LAK gives Ga2LaAg3O6 (C2/m) (+2% uniaxial strain along [100], other dimensions held) a computed smallest valence-to-conduction band gap at the same k-point of 1.565 eV. HSE06@PBE gives tungstia (WO3) (Pm-3m) a computed smallest valence-to-conduction band gap at the same k-point of 3.205 eV. Measurements on WO3 (P21/c) find a smallest direct gap of 3.5 eV (direct optical gap, photoelectrochemical). HSE06+D3(BJ) gives copper gallium ditelluride (CuGaTe2) (Pm) a computed smallest valence-to-conduction band gap at the same k-point of 0.903 eV. In the lab, CuGaTe2 (chalcopyrite, I-42d) shows a band gap of 1.23 eV. r2SCAN+D3(BJ) gives Bi5SbS4Te5 (P3m1) a computed smallest valence-to-conduction band gap at the same k-point of 0.354 eV. HSE06 predicts that YLaCN2O2 (P3m1) has a computed smallest valence-to-conduction band gap at the same k-point of 5.172 eV. PBEsol gives GeZrF6 (Cmme) a computed smallest valence-to-conduction band gap at the same k-point of 4.626 eV. PBEsol gives Pb2ScLiO6 (R3) a computed smallest valence-to-conduction band gap at the same k-point of 1.240 eV. HSE06 predicts that ordered GaAs0.5P0.5 (Pmc2_1) has a computed smallest valence-to-conduction band gap at the same k-point of 1.714 eV, a Voigt–Reuss–Hill shear modulus of 51.30 GPa, a VRH Young's modulus of 126.7 GPa, a Voigt-Reuss-Hill Poisson ratio ν_VRH of 0.234, a Vickers hardness (empirical model) of 7.747 GPa and a speed of sound (longitudinal, polycrystalline) of 5.603 km s⁻¹. In experiments on GaAs0.5P0.5 (alloy, F-43m), the smallest direct gap is 2.04 eV (polycrystal, 1e+17 carriers per cm³, 300 K, electroreflectance). HSE06 predicts that diantimony trisulfide (Sb2S3) (R-3c) has a computed smallest valence-to-conduction band gap at the same k-point of 1.921 eV and a 50th-percentile optical transition energy of 4.805 eV. When Sb2S3 (Pnma) is measured, the smallest direct gap is 1.72 eV (single crystal, optical absorption). HSE06+D3(BJ) gives C6H14N2Te10 (P-1) a computed smallest valence-to-conduction band gap at the same k-point of 1.850 eV, a Voigt–Reuss–Hill shear modulus of 8.98 GPa, a VRH Young's modulus of 22.59 GPa and a Voigt-Reuss-Hill Poisson ratio ν_VRH of 0.258. PBE0 predicts that AlIn3SbP2As (Ima2) (+1% biaxial strain in the (001) plane) has a computed smallest valence-to-conduction band gap at the same k-point of 1.375 eV. HSE06+D3 gives C3H5N9 (P-1) (-3% biaxial strain in the (001) plane) a computed smallest valence-to-conduction band gap at the same k-point of 4.794 eV, a strain energy per atom of 3.433 meV per atom and a mean in-plane stress (negative in compression) of -1.636 GPa. PBEsol gives Ti3PbO7 (P2_1/m) (-3% uniaxial strain along [010]) a computed smallest valence-to-conduction band gap at the same k-point of 2.307 eV. HSE06 gives SrN6 (P2_1/m) (+1% uniaxial strain along [100]) a computed smallest valence-to-conduction band gap at the same k-point of 5.193 eV and a 50th-percentile optical transition energy of 7.122 eV. vdW-DF predicts that Ta3NaK2O9 (P-3m1) (-2.4% biaxial strain in the (0001) plane) has a computed smallest valence-to-conduction band gap at the same k-point of 2.468 eV. HSE06+D3 gives krypton (Kr) (P6_3/mmc) (+2% uniaxial strain along [1-100], other dimensions held) a computed smallest valence-to-conduction band gap at the same k-point of 8.632 eV and a harmonic average of the effective mass of holes over crystal directions of 3.247 mₑ. Measurements on unstrained Kr (Fm-3m) find a band gap of 11.59 eV. HSE06 gives ScSe2 (C2/m) a computed smallest valence-to-conduction band gap at the same k-point of 1.728 eV. PBEsol0 predicts that orthorhombic inverse perovskite Sr3SiO (+6.75% shear strain between [010] and [001]) has a computed smallest valence-to-conduction band gap at the same k-point of 1.339 eV. As measured, unstrained Sr3SiO (Pnma) has a band gap of 0.84 eV (powder, diffuse reflectance). GW (G0W0 from LDA) gives rorisite (CaFCl) (P4/nmm) (-1.2% biaxial strain in the (001) plane) a computed smallest valence-to-conduction band gap at the same k-point of 8.925 eV. LDA predicts that SnSc2ZnN4 (Pm) has a computed smallest valence-to-conduction band gap at the same k-point of 0.910 eV. r2SCAN gives W2InCuO8 (C2/c) a computed smallest valence-to-conduction band gap at the same k-point of 0.860 eV. HSE06 gives Bi2AuCuTe6 (Cm) (+2.4% uniaxial strain along [001], other dimensions held) a computed smallest valence-to-conduction band gap at the same k-point of 0.599 eV, a strain energy per atom of 4.012 meV per atom and a uniaxial stress (tension positive) of 1.538 GPa. r2SCAN+rVV10 predicts that BiAs7S12 (Pm) (-0.8% biaxial strain in the (010) plane) has a computed smallest valence-to-conduction band gap at the same k-point of 1.153 eV. PBE0 gives Y4In3BN8 (P3m1) (at 10 GPa) a computed smallest valence-to-conduction band gap at the same k-point of 2.085 eV.